Calculated properties

When SnZrWS6 (space group P3m1) (at the lattice parameters of SnZrWSe6) is calculated with rev-vdW-DF2, the theoretical energy gap is 0.0 eV. We ran r2SCAN+D3(BJ) on In5As4Sb (space group I-4m2) (+2.25% shear strain between [100] and [001]) (remark: doubtful: so small a gap may close between the k-points) and found that its theoretical energy gap is 0.0 eV. When Mn2PtNi5 (space group Cmmm) (+2% [100] uniaxial strain) is calculated with DFT-PBE, the theoretical energy gap is 0.0 eV. We ran DFT-PBEsol on LiNbO3-type ZnGeO3 (space group R3c) and found that its theoretical energy gap is 1.6 eV. As measured, TiO2 (phase not stated) has a band gap of 3.1 eV (298 K). When TiO2 (space group P3221) is calculated with DFT-HSE06, the theoretical energy gap is 5.1 eV. We ran mBJ on Cd2ZnTe3 (space group Cm) (-0.5% uniaxial strain along [001]) and found that its theoretical energy gap is 1.7 eV. In experiments on InN (phase not stated), the band gap is 0.7 eV (approximate, revised value). We ran LDA (VWN) on rock salt InN (space group Fm-3m) (remark: doubtful: the gap is so narrow that the bands may be crossed or inverted) and found that its theoretical energy gap is 0.1 eV. As measured, unstrained BN (hexagonal, P63/mmc) has a band gap of 6.4 eV (approximate). When h-BN (space group P63/mmc) (+0.5% equibiaxial strain in (0001)) is calculated with GW (G0W0@PBE), the theoretical energy gap is 4.8 eV. When Mg3ZnO4 (space group Pmm2) (+0.75% equibiaxial strain in (010)) is calculated with HSE06@PBE, the theoretical energy gap is 3.6 eV. We ran DFT-HSE06 on MgZn2SeTe2 (space group P3m1) and found that its theoretical energy gap is 1.5 eV. We ran LAK on Cd3S2Te (space group C2/m) ([010]–[100] shear strain: +2.25%) and found that its theoretical energy gap is 0.0 eV. When AsPTe3 (space group C2/m) is calculated with HSE06@PBE (remark: doubtful: the step to a band edge, which was taken from another method's bands, may not hold here), the theoretical energy gap is 0.5 eV. When WO3 (P21/c) is measured, the band gap is 2.7 eV (n-type). When WO3 (space group Pm-3m) (+2% equibiaxial strain in (110)) is calculated with GW (G0W0@LDA), the theoretical energy gap is 1.1 eV. When CaAl2HfO6 (space group Imm2) (at a pressure of 8 GPa) is calculated with WC, the theoretical energy gap is 4.1 eV. Experiment gives YTaO4 (P2/c) an optical gap of 5.1 eV (at an unstated temperature, from absorption and luminescence, on a powder). We ran GW (G0W0@LDA) on YTaO4 (space group P-4m2) (at a pressure of 2 GPa) and found that its theoretical energy gap is 4.0 eV. We ran B3LYP on Zn3SeTe2 (space group I-4m2) and found that its theoretical energy gap is 2.4 eV.